{"compound": "Al2InGaO6", "space_group": "P-3m1", "system": "(10-10) surface, 8.2 Å film", "method": "revPBE", "VBM depth below vacuum [eV]": 5.80}
{"compound": "Ruddlesden–Popper Cs2CdCl4", "space_group": "I4/mmm", "system": "(100) surface, 10.8 Å film", "method": "GGA-PBE", "VBM depth below vacuum [eV]": 5.97}
{"compound": "NaCl-type thallium iodide (110) surface", "system": "10.1 Å film", "measured": "TlI (Cmcm): ionisation energy 5.6 eV (p-type)", "method": "PBE0@PBE", "VBM depth below vacuum [eV]": 6.34}
{"compound": "SSb₂Te₂", "space_group": "R3m", "system": "two-dimensional crystal, 1 layer", "method": "PBE+D3(BJ)", "remark": "doubtful", "VBM depth below vacuum [eV]": 4.81}
{"compound": "ordered Ge₀.₅Sn₀.₅O₂ (100) surface", "space_group": "Cmmm", "system": "13.1 Å film", "method": "GGA-PBE", "VBM depth below vacuum [eV]": 7.94}
{"compound": "AgFSSr (100) surface", "space_group": "P4/nmm", "system": "8.1 Å film", "method": "PBEsol+D3(BJ)", "VBM depth below vacuum [eV]": 3.90}
{"compound": "BiSbTe3", "system": "neutral Te vacancy (next to 2 Bi and 1 Sb) in a sheet, 20-atom cell", "method": "GGA-PBEsol", "remark": "doubtful", "VBM depth below vacuum [eV]": 4.82}
{"compound": "LiTaO3", "space_group": "Cmcm", "system": "(100) surface, 9.9 Å film", "method": "DFT-LDA", "VBM depth below vacuum [eV]": 7.87}
{"compound": "AlAs₃GaIn (100) surface", "space_group": "Imm2", "system": "8.2 Å film", "method": "GGA-PBEsol", "VBM depth below vacuum [eV]": 5.01}
{"compound": "ordered Hg₀.₅Zn₀.₅Te (112̄0) surface", "space_group": "R3m", "system": "8.9 Å film", "method": "PBE+D3(BJ)", "VBM depth below vacuum [eV]": 5.01}
{"compound": "ClHf₂PSSe", "system": "two-dimensional crystal", "method": "r2SCAN+rVV10", "remark": "doubtful", "VBM depth below vacuum [eV]": 5.52}
{"compound": "CdMoO₆Te", "space_group": "P4̄2₁m", "system": "two-dimensional crystal, 2 layers", "method": "HSE06@PBE", "VBM depth below vacuum [eV]": 8.86}
{"compound": "cubic cadmium sulfide (110) surface", "space_group": "F4̄3m", "system": "12.6 Å film", "measured": "CdS (phase not stated): ionisation energy 6.7 eV (single crystal, (110) face, 1x1 surface)", "method": "PW91", "VBM depth below vacuum [eV]": 6.10}
{"compound": "ceria (CeO2)", "space_group": "Fm-3m", "system": "(111) surface, 6.2 Å film", "measured": "CeO2 (Fm-3m): ionisation energy 7.7 eV (film, (111) face, photoelectron spectroscopy)", "method": "PBE+D3", "VBM depth below vacuum [eV]": 6.20}
{"compound": "Sr2CN2Cl2", "space_group": "C2/m", "system": "(010) surface, 4.2 Å film", "method": "revPBE+D3(BJ)", "VBM depth below vacuum [eV]": 5.11}
{"compound": "CIn₂S (112̄0) surface", "space_group": "P3m1", "system": "7.6 Å film", "method": "GGA-PBEsol", "VBM depth below vacuum [eV]": 4.98}
{"compound": "Ag2S", "space_group": "Cmcm", "system": "(010) surface, 3.5 Å film", "method": "HSE06@PBE", "VBM depth below vacuum [eV]": 6.74}
{"compound": "As₃Ga₂In (110) surface", "space_group": "Cmc2₁", "system": "8.0 Å film", "method": "PBE+D3(BJ)", "VBM depth below vacuum [eV]": 5.10}
{"compound": "ilmenite-type zinc metagermanate (112̄0) surface", "system": "7.5 Å film", "method": "vdW-DF", "VBM depth below vacuum [eV]": 7.19}
{"compound": "S₄SnZr", "space_group": "P2/m", "system": "two-dimensional crystal, 1 layer", "method": "HSE", "VBM depth below vacuum [eV]": 7.24}
{"compound": "Pb5SSe2Te2", "space_group": "R3m", "system": "(11-20) surface, 4.4 Å film", "method": "PBE0", "VBM depth below vacuum [eV]": 5.41}
{"compound": "baddeleyite-type NOTa (001) surface", "system": "7.7 Å film", "method": "PBE0@PBE", "VBM depth below vacuum [eV]": 7.94}
{"compound": "potassium phosphide (0001) surface", "space_group": "P6₃/mmc", "system": "5.1 Å film", "method": "GGA-PBE", "VBM depth below vacuum [eV]": 2.08}
{"compound": "SSeTeZn₃ (112̄0) surface", "space_group": "P3m1", "system": "8.1 Å film", "method": "PBE0@PBE", "VBM depth below vacuum [eV]": 6.45}
{"compound": "InSe", "space_group": "R3m", "system": "sheet, 2 layers", "method": "PBEsol+D3", "VBM depth below vacuum [eV]": 5.62}
{"compound": "rock-salt strontium oxide (110) surface", "space_group": "Fm3̄m", "system": "7.2 Å film", "method": "r²SCAN", "VBM depth below vacuum [eV]": 3.29}
{"compound": "sodium zinc antimonide", "system": "slab cut parallel to the (100) plane, about 9 Å thick", "method": "GGA-PBEsol", "VBM depth below vacuum [eV]": 3.54}
{"compound": "Sb₂SeTe₂ (010) surface", "space_group": "Cm", "system": "4.2 Å film", "method": "GGA-PBE", "VBM depth below vacuum [eV]": 4.98}
{"compound": "C₂GePb₃ (112̄0) surface", "space_group": "P3m1", "system": "4.0 Å film", "method": "GGA-PBEsol", "VBM depth below vacuum [eV]": 4.66}
{"compound": "MgAl2N2", "space_group": "R-3m", "system": "(11-20) surface, 6.1 Å film", "method": "DFT-LDA", "VBM depth below vacuum [eV]": 4.09}
{"compound": "WMoTe4", "space_group": "Pmma", "system": "sheet, 1 layer", "method": "r²SCAN", "VBM depth below vacuum [eV]": 4.91}
{"compound": "GeSc2Se2Te2", "space_group": "Imm2", "system": "(100) surface, 14.0 Å film", "method": "GGA-PBEsol", "VBM depth below vacuum [eV]": 4.49}